DFT results

Q: What does r2SCAN give for the (121) surface plane of RuRh4 (space group I4/m)?
A: The surface energy is 2.34 J/m².

Task: estimate the G₀W₀@r2SCAN result for K2SnTe3 (space group Cmce).
Answer: calculated band gap by G0W0 1.95 eV

Q: What does optB86b-vdW give for Na2Pb3S4 (space group C2/m)?
A: The energy of formation is -0.74 eV per atom.

Q: What does HSE06 give for Pb4Sb2Te7 (space group R-3m)?
A: The calculated least direct gap is 0.73 eV.

Task: estimate the r2SCAN result for the (210) surface plane of BaAl11 (space group I4_1/amd).
Answer: surface energy 0.83 J/m²

Q: What does r2SCAN+rVV10 give for Ag3SbTe3 (space group R-3)?
A: The volume is 27.1 Å³ per atom.

Q: What does r2SCAN+rVV10 give for SmErO3 (space group Pnma)?
A: The volume is 14.1 Å³ per atom.

Q: What does HSE06 give for BaZn2(BO3)2 (space group P212121)?
A: The calculated band gap is 5.14 eV.

Task: estimate the r2SCAN result for Mg2Au5Ga (space group Pbam).
Answer: volume 17.1 Å³ per atom

Task: estimate the r2SCAN result for the (31-1) surface plane of Mg6AuIn3 (space group P2_1/m).
Answer: surface energy 0.56 J/m²

Task: estimate the r2SCAN result for the (112) surface plane of ZnSnBi2 (space group I-42d).
Answer: surface energy 0.45 J/m²

Task: estimate the r2SCAN result for a neutral vacancy on the Zn sublattice in ZnGa2S4 (space group P-42m) (Zn-rich limit).
Answer: defect formation energy 3.65 eV

Task: estimate the r2SCAN+rVV10 result for Ca2CuO3 (space group Immm).
Answer: shear modulus 74 GPa and Young's modulus 186 GPa

Task: estimate the r2SCAN result for KNaBi2Ti4O12 (space group R3).
Answer: density 5.96 g/cm³, energy above competing phases 30 meV/atom and cohesive energy 5.59 eV/atom

Task: estimate the r2SCAN result for Sr3Ga2O6 (space group I4/mmm).
Answer: density 5.53 g/cm³, energy above competing phases 16 meV/atom and cohesive energy 5.20 eV/atom

Q: What does r2SCAN+U, for its lowest face give for stoiberite (Cu5V2O10)?
A: The surface energy is 0.39 J/m² and the ionisation energy of the face is 6.09 eV.

Q: What does r2SCAN give for LaCoAl3Si (space group Pmma)?
A: The density is 4.79 g/cm³, the energy above competing phases is 148 meV/atom, the cohesive energy is 4.46 eV/atom and the states at Fermi level is 0.50 per eV per atom.

Q: What does HSE06, as a correction to r2SCAN+rVV10 give for the (110) surface of KInSe2 (space group I4/mcm) (remark: about 2.3 eV more on a face of like energy)?
A: The ionisation energy by HSE06 at the most stable face is 4.06 eV and the electron affinity by HSE06 is 1.38 eV.

Task: estimate the r2SCAN result for Mg6Cu16Si7 (space group Fm-3m).
Answer: net moment 0.00 μB per atom

Task: estimate the r2SCAN result for the (20-1) surface of YAlSe3 (space group Pm) (remark: may be polar).
Answer: surface energy 0.33 J/m²

Q: What does r2SCAN, against HSE06's band edges give for a Be interstitial in orthorhombic Sc2Mo3O12?
A: The defect's deepest level, from the nearer band edge is 1.22 eV.

Task: estimate the r2SCAN+rVV10 result for chalcopyrite BeGeAs2.
Answer: volume 19.6 Å³ per atom

Q: What does a hydrogen-like model (on r2SCAN+rVV10's band mass) give for a Be interstitial in CdIn4As4Se (space group R3m) (remark: a hydrogen-like estimate)?
A: The defect's donor level, below the conduction-band bottom is 0.00 eV and the defect's deepest level, from the nearer band edge is 0.02 eV.

Q: What does PBEsol give for YZrSn (space group I4/mmm)?
A: The surface energy of the lowest termination of the easiest face is 0.85 J/m² and the work function of the lowest termination of the easiest face is 3.01 eV.

Task: estimate the HSE06 result for Ca2AlO3Cl (space group P4/nmm).
Answer: calculated least direct gap 6.58 eV

Q: What does r2SCAN+rVV10 give for SrSi2O5 (space group P-1)?
A: The bulk modulus is 137 GPa.

Task: estimate the r2SCAN+U, scaled to measurement result for CaRe2O8 (space group P-3m1).
Answer: energy of Mn²⁺'s emission from r2SCAN+U 1.80 eV

Q: What does r2SCAN give for the (104) surface plane of Pt4Cu3Ge (space group P4/mmm) (slab: large)?
A: The adsorption energy of H2O by r2SCAN is -0.42 eV, the adsorption energy of NH3 by r2SCAN is -0.97 eV and the adsorption energy of H2O less that of NH3 by r2SCAN is 0.548 eV.

Q: What does a hybrid's calculation of manganese's light (HSE06 ΔSCF on r2SCAN+U's structure, scaled to measurement) give for Li2CdCl4 (space group Imma)?
A: The energy of Mn²⁺'s emission is 1.986 eV.

Task: estimate the r2SCAN+rVV10 result for MnVTe3 (space group P2_1/m).
Answer: energy of formation -0.51 eV per atom

Task: estimate the a Pourbaix diagram (r2SCAN, with tabulated energies of ions and oxides) result for Ni5B2 (space group C2/c) (pH: 3).
Answer: driving force to decompose in water at pH 3 and 0 V 0.94 eV per atom, share of its atoms other than O and H that dissolve or leave as gas at pH 3 and 0 V 100 % and volume of the solids with oxygen that it turns into at pH 3 and 0 V, over its own 0.0

Task: estimate the r2SCAN result for the (210) surface plane of Nb3Al2 (space group P4/mbm).
Answer: surface energy 2.47 J/m²